First-principles data

orthorhombic ZnGa₂Se₂S₂ [Cmm2], superlattice, 1/1 stacking
functional: HLE17
remark: doubtful
direction-averaged hole mass mh (harmonic mean): 0.911 m_e

TaS₂, sheet, bilayer, 0° twist, S atop S
functional: LDA (VWN)
mean density of states in a window of roughly ±0.2 eV centred on EF: 0.793 states/eV per atom

ZrSnO4 [Pmmn], 2 + 2 superlattice
functional: GW (G0W0@r2SCAN)
theoretical band gap Eg: 3.70 eV

monoclinic KTiO₃ [C2/m]
functional: MACE-MPA-0 (machine-learned potential)
cell volume per atom: 12.8 A^3/atom

orthorhombic Cu₁₀InPb [Pmmm]
functional: DFT-r2SCAN
ΔEf: 0.11 eV atom⁻¹

orthorhombic TaTiNb₄Mo₆ [Cmmm], superlattice, 2/2 stacking
functional: DFT-r2SCAN
ΔEf: -0.13 eV atom⁻¹

cubic Ba₂AuAs [Fm-3m]
functional: DFT-r2SCAN
ΔEf: -1.15 eV atom⁻¹

monoclinic CaMgPN₃ [Cm], superlattice, 1/1 stacking
functional: DFT-r2SCAN
direction-averaged hole mass mh (harmonic mean): 2.876 m_e
median photon energy of the optical transitions: 8.777 eV

cubic Pd₆AlIn [Fm-3m], superlattice, 1/1 stacking
functional: DFT-PBEsol
θD from the mean sound velocity: 302.9 K

monoclinic Ru₄SiGe [P2₁/c], superlattice, 2/2 stacking
functional: DFT-PBEsol
ΔEf: -0.28 eV atom⁻¹

tetragonal Ag₂AlGaS₄ [I-4], superlattice, 1/1 stacking
functional: SCAN
theoretical band gap Eg: 1.95 eV

rhombohedral RbCN [R3m]
functional: DFT-HSE06
cell volume per atom: 22.6 A^3/atom

rhombohedral ZnHfO₃ [R3c]
functional: SevenNet-0+D3(BJ) (machine-learned potential)
elastic stiffness constant C44: 72.69 GPa
highest Γ-point phonon frequency of the simulation cell: 742.2 1/cm
Hill-averaged Poisson ratio: 0.329
longitudinal acoustic velocity (polycrystalline average): 5.825 km s⁻¹
transverse sound velocity vt of the polycrystalline aggregate: 2.942 km s⁻¹
θD from the mean sound velocity: 433.4 K

tetragonal TaNb₃Co₄ [I4mm]
functional: DFT-HSE06
ΔEf: 0.34 eV atom⁻¹

tetragonal LaAu₂Sn₂ [P4/nmm]
functional: PET-MAD-S 1.6 (machine-learned potential)
cell volume per atom: 24.2 A^3/atom

tetragonal Hf₄Pd [I4/mmm]
functional: PET-OMat-S (machine-learned potential)
ΔEf: -0.28 eV atom⁻¹

hexagonal BaSrZr₂As₄ [P-6m2], superlattice, 1/1 stacking
functional: DFT-r2SCAN
cell volume per atom: 25.9 A^3/atom

Y2SnGe [Amm2], 3 + 3 superlattice
functional: DFT-r2SCAN
ΔEf: -0.91 eV atom⁻¹

PbAt₂, sheet, 180°-twisted bilayer, At-on-At stacking
functional: DFT-HSE06
theoretical band gap Eg: 2.48 eV

rhombohedral Ta₂Rh₂Cu₂Ni₃Pt₃ [R3m], superlattice, 2/2 stacking
functional: r2SCAN+rVV10
remark: doubtful: it includes the strain energy of another functional's geometry
ΔEf: -0.15 eV atom⁻¹

tetragonal GeSiC [I-4m2]
functional: DFT-r2SCAN
cell volume per atom: 14.0 A^3/atom

delafossite AgInO₂
functional: DFT-r2SCAN
cell volume per atom: 14.8 A^3/atom
expt.: volume = 14.63 Å³/atom (diffraction)

FeCl₂, sheet, bilayer, 0° twist, Cl over deeper-lying Cl
functional: rev-vdW-DF2
work function φ: 5.69 eV

Mg2Co2Ga3 [C2/m]
functional: DFT-r2SCAN
lattice parameter a: 9.360 Å
b lattice parameter: 3.726 Å
lattice parameter c: 6.635 Å
mass per unit volume: 5.887 g/cm3
mean NN distance: 2.446 Å
angle β between the conventional lattice vectors a and c: 113.7 degrees

hexagonal TiCuAu [P6/mmm], superlattice, 1/1 stacking
functional: LAK
mean density of states in a window of roughly ±0.4 eV centred on EF: 0.669 states/eV per atom

monoclinic Ba₂CaMgPb₂ [P2₁/c], superlattice, 2/2 stacking
functional: DFT-HSE06
theoretical band gap Eg: 0.33 eV

tetragonal DyCuOSe [P4/nmm]
functional: optPBE-vdW
magnetic moment: 1.24 Bohr magnetons per atom

hexagonal MgPtGa [P6₃/mmc]
functional: DFT (LDA)
remark: doubtful: it includes the strain energy of another functional's geometry
ΔEf: -0.70 eV atom⁻¹

Sc2ZnS [Cmcm]
functional: DFT-r2SCAN
theoretical band gap Eg: 0.00 eV

orthorhombic HfVNi₂Ge₂ [Pmm2], superlattice, 2/2 stacking
functional: DFT-r2SCAN
reflectance (589 nm): 49.03 %
refractive index at a wavelength of 589 nm: 3.345
extinction coefficient at 589 nm: 2.715
refractive index at a wavelength of 193 nm: 1.770
extinction coefficient at 193 nm: 2.290

orthorhombic CrFeIrPt [Pmm2], superlattice, 1/1 stacking
functional: WC
remark: not the ground state
magnetic moment: 1.34 Bohr magnetons per atom

tetragonal CaCdO₂ [P4/mmm], superlattice, 1/1 stacking
functional: DFT-r2SCAN
cell volume per atom: 13.4 A^3/atom